With r²SCAN+rVV10, we obtain for tetragonal Ta2WAu2 (107) (No. 139) a surface energy of 2.75 J/m^2. With r²SCAN+rVV10, we obtain for the (110) surface of AlSbO4 (I41md) a surface energy of 1.74 J/m^2. With r2SCAN, we obtain for tetragonal KNi10Si5 (No. 83) a mass density of 5.75 g/cc, an energy relative to competing phases of 190 meV atom⁻¹, an E_coh per atom of 4.73 eV per atom and a N(E_F) of 0.38 per eV per atom. Calculations on tetragonal NdGaCl4 (No. 141) with r²SCAN+rVV10 yield a cell volume per atom of 26.5 Å³ per atom. Calculations on orthorhombic GaAl2N3 (No. 36) with HSE06 yield a computed E_g^dir of 4.80 eV, a computed energy gap including spin-orbit interaction of 4.79 eV, a mass density of 4.29 g/cc and an energy relative to competing phases of 2 meV atom⁻¹. Experimentally, GaAl2N3 (alloy, P63mc) has a band gap of 4.87 eV (film, optical transmittance and reflectance). With HSE06, we obtain for monoclinic MgV6Cu7 (No. 12) a computed band-gap energy of 0.00 eV. Calculations on monoclinic Ca23PdSn4O32 (No. 10) with r²SCANh yield a net magnetic moment μ of 0.00 μ_B/atom. Calculations on t-BaSnF4 with r²SCAN+U yield a formation energy per atom of -3.35 eV per atom. With r2SCAN, we obtain for trigonal MgRe2N4 (0001) (No. 164) a surface energy of 0.09 J/m^2. With r2SCAN, we obtain for triclinic Hf4Zr3SbO16 (No. 1) a mass density of 8.13 g/cc, an energy relative to competing phases of 63 meV atom⁻¹, an E_coh per atom of 7.20 eV per atom and a N(E_F) of 0.00 per eV per atom. Calculations on tetragonal SrLa2Al3O9 (100) (No. 123) with r2SCAN yield a surface energy of 1.39 J/m^2. With r2SCAN, we obtain for Ir2B3 (P63/mmc) a formation energy per atom of -0.15 eV per atom. With a constant relaxation time in r²SCAN with spin-orbit coupling, we obtain for rhombohedral CaIn2Se4 (No. 166) (temperature: 300, doping: 20) an n-type Seebeck coefficient S (CRTA, n = 10²⁰ cm⁻³, T = 300 K) of -26 μV K⁻¹ and a S (p-type, 10²⁰ cm⁻³, 300 K, constant τ) of 102 μV K⁻¹. Calculations on rhombohedral InBO2 (No. 167) with r2SCAN yield a net magnetic moment μ of 0.00 μ_B/atom. With r2SCAN, we obtain for KBe4P3 (P4/mmm) a net magnetic moment μ of 0.00 μ_B/atom. Calculations on hexagonal ScWC2 (11-28) (No. 194) with r2SCAN yield an electron work function of 4.05 eV. With PBEsol, we obtain for orthorhombic Pt3BiSb2 (190) (No. 63) an electron work function of 4.57 eV. With r2SCAN, we obtain for rhombohedral ordered ZnSe0.8S0.2 (No. 160) a net magnetic moment μ of 0.00 μ_B/atom. With r²SCAN+rVV10, we obtain for trigonal TlBi6FeGe4Te18 (No. 164) a mass density of 6.41 g/cc, an energy relative to competing phases of 67 meV atom⁻¹, an E_coh per atom of 2.93 eV per atom and a N(E_F) of 0.22 per eV per atom. With HSE06, we obtain for Ta3Fe4AlSb2 (P3m1) a computed band-gap energy of 1.26 eV. Calculations on cubic Co3InN (310) (No. 221) with r2SCAN yield a surface energy of 1.52 J/m^2. With HSE06, we obtain for Cs2Li2SeS (P4/nmm) a cell volume per atom of 27.7 Å³ per atom. Calculations on triclinic La8LuSc7SbAsSe12S8Br2 (No. 1) with r2SCAN yield an energy relative to competing phases of 46 meV atom⁻¹. With r²SCAN+rVV10, we obtain for triclinic Pb2MgZn7Sn2O8 (001) (No. 1) a surface energy of 0.37 J/m^2. Calculations on cubic Bi12HfO20 (No. 197) with r2SCAN yield an area-averaged γ of the equilibrium crystal shape (ECS) of 0.54 J/m^2, an equilibrium crystal shape (ECS) flatness of 1, an elongation of the equilibrium crystal shape of 1, a Wulff shape sphericity Ψ of 0.97 and a formation energy of a 5 nm nanoparticle of -1.420 eV per atom. Calculations on the (110) surface of FeNi2Zn (I4/mmm) with r2SCAN yield an electron work function of 4.21 eV. Calculations on orthorhombic Ni3B (No. 62) (slab: large) with r2SCAN (remark: −0.64 eV on another face) yield a r2SCAN-calculated oxygen adsorption energy ΔE_O of -0.43 eV. Calculations on monoclinic LiLa2RuO6 (No. 14) with HSE06 yield a computed band-gap energy of 2.57 eV. With r2SCAN, we obtain for rhombohedral Sr2La2Sc2GeSiO12 (10-17) (No. 146) a surface energy of 1.20 J/m^2. With HSE06, we obtain for cubic Li3WCu3P4 (No. 215) a computed E_g^dir of 1.95 eV. Calculations on tetragonal TbNiRhAs2 (No. 129) with r2SCAN (remark: 4f moments left out) yield a net magnetic moment μ of 0.00 μ_B/atom. With HSE06, we obtain for Ni6Ga2O9 (P-31m) a cell volume per atom of 9.5 Å³ per atom.